AgSn (R-3m) by revPBE -> theoretical VBM–CBM gap 0.00 eV
Ba2SrTi3O9 (#65), +2% biaxial strain in the (001) plane by mBJ -> theoretical VBM–CBM gap 2.60 eV
WSeTe, ultrathin sheet by hybrid DFT (HSE06) -> theoretical VBM–CBM gap 1.94 eV
wurtzite MgS by hybrid DFT (HSE06) -> theoretical VBM–CBM gap 4.55 eV
K2TaNbO6 (Pm) by PBE0@PBE -> theoretical VBM–CBM gap 4.50 eV [lab value: KTa0.5Nb0.5O3 (alloy): band gap = 3.6 eV]
LiBO2 (#14) by GLLB-SC -> theoretical VBM–CBM gap 9.63 eV [lab value: optical gap = 7.56 eV (vacuum-UV transmission cutoff)]
CaHfO2F2 (R3m) by DFT (r2SCAN) -> theoretical VBM–CBM gap 5.09 eV
cubic HfO2 (Fm-3m) by DFT (r2SCAN) -> theoretical VBM–CBM gap 4.38 eV [lab value: HfO2 (monoclinic, P21/c): band gap = 5.7 eV]
Pt3Zn3Sn2 (#6), +1.2% shear strain between [010] and [100] by DFT (PBEsol) -> theoretical VBM–CBM gap 0.00 eV
ordered Hf0.4Ti0.6N (#166), +2% biaxial strain in the (0001) plane by DFT (PBEsol) -> theoretical VBM–CBM gap 0.00 eV
VGeAl (#43) by AM05 -> theoretical VBM–CBM gap 0.00 eV
Ag2CdGeO4 (#164) by PBE+D3 -> theoretical VBM–CBM gap 0.00 eV
PdPtGeSi (#6), at 10 GPa by r2SCAN+rVV10+SOC -> theoretical VBM–CBM gap 0.00 eV
MoH6 (#229) by hybrid DFT (HSE06) -> theoretical VBM–CBM gap 0.00 eV
Co3N4 (#227) by DFT (LDA) -> theoretical VBM–CBM gap 0.00 eV
hexagonal Li3P (#194), +3% biaxial strain in the (0001) plane, other dimensions held by GW (G0W0 from PBEsol) -> theoretical VBM–CBM gap 1.60 eV
GaBGeO (#156), at 10 GPa by DFT (r2SCAN) -> theoretical VBM–CBM gap 0.00 eV
KScTi2O6 (Pmm2) by PBEsol+U -> theoretical VBM–CBM gap 3.42 eV
NbCoPb (F-43m), +4.5% biaxial strain in the (110) plane by GW (G0W0 from PBE) -> theoretical VBM–CBM gap 0.65 eV
ZrGeTe4 (Cmc21), +2.25% shear strain between [100] and [001] by PBE+D3(BJ) (remark: doubtful: the gap is so narrow that the bands may be crossed or inverted) -> theoretical VBM–CBM gap 0.10 eV [lab value: unstrained ZrGeTe4 (Cmc21): band gap = 0.5 eV (photoresponse onset)]
rutile GeO2 (#136), +1.5% biaxial strain in the (001) plane, other dimensions held by HSE06@PBE -> theoretical VBM–CBM gap 2.68 eV [lab value: unstrained GeO2 (rutile, P42/mnm): band gap = 4.68 eV (10 K, optical absorption)]
LiBiO3 (R-3c), on the lattice of LiNbO3 by DFT (PBE) -> theoretical VBM–CBM gap 1.26 eV [lab value: unstrained LiBiO3 (Pccn): optical gap = 1.63 eV (diffuse reflectance)]
Hf2SnSiO8 (#119), -1% biaxial strain in the (001) plane by PBE0@PBE -> theoretical VBM–CBM gap 6.10 eV
MoSeTe, ultrathin sheet, -1.5% biaxial strain in its plane by DFT (LDA) -> theoretical VBM–CBM gap 0.00 eV
Sn2CSiO8 (#5), +1% biaxial strain in the (100) plane by DFT (PBE) -> theoretical VBM–CBM gap 2.43 eV
perovskite CsCdF3 by TPSS -> theoretical VBM–CBM gap 3.70 eV
HfSeTe, sheet by HSEsol -> theoretical VBM–CBM gap 0.37 eV
beta-Si3N4 (#176), started as P63/m by PBE+D3(BJ) -> theoretical VBM–CBM gap 4.32 eV [lab value: Si3N4 (cubic spinel, Fd-3m): band gap = 4.8 eV (powder, soft X-ray absorption and emission spectroscopy)]
Fe2Ta4S5Se5 (#8), no spin by DFT (PBE) -> theoretical VBM–CBM gap 0.00 eV
SnGe2Si3N8 (#6) by HSE06@PBE -> theoretical VBM–CBM gap 4.04 eV
Tl2Al2SSe3 (#156), -0.8% uniaxial strain along [1-100] by PBE+D3(BJ) -> theoretical VBM–CBM gap 0.70 eV
Al2Au (#140) by DFT (PBE) -> theoretical VBM–CBM gap 0.00 eV [lab value: Al2Au (Fm-3m): band gap = 0 eV (a metal, no gap)]